Simulation summary

When tetragonal Zr2VRh in P4/mmm is calculated with DFT (PBEsol), the average volume per atom is 17 Å³/atom.

When B2NP in P-4m2 (+1% uniaxial strain along [001]) is calculated with DFT (PBEsol), the average volume per atom is 9 Å³/atom.

When tetragonal CsNaLi2Se2 in P4mm is calculated with mBEEF, the average volume per atom is 27 Å³/atom.

We ran vdW-DF-C09 on monoclinic NaLi2Lu3S6 in C2/m and found that its average volume per atom is 20 Å³/atom.

When orthorhombic Ca3MgAsSe2Cl in Immm is calculated with r2SCAN meta-GGA, the average volume per atom is 25 Å³/atom.

When monoclinic PoTeCl2 in C2/m is calculated with PET-MAD-S 1.6+D3(BJ) (machine-learned potential), the average volume per atom is 29 Å³/atom.

We ran PET-OMAD-S (machine-learned potential) on rhombohedral lead metastannate (PbSnO3) in R-3 (at 6 GPa) and found that its average volume per atom is 15 Å³/atom. Experimentally, PbSnO3 (Fd-3m) at ambient pressure has a volume of 15.39 Å³/atom (diffraction).

When trigonal InGa3N3As in P3m1 is calculated with BEEF-vdW, the average volume per atom is 16 Å³/atom.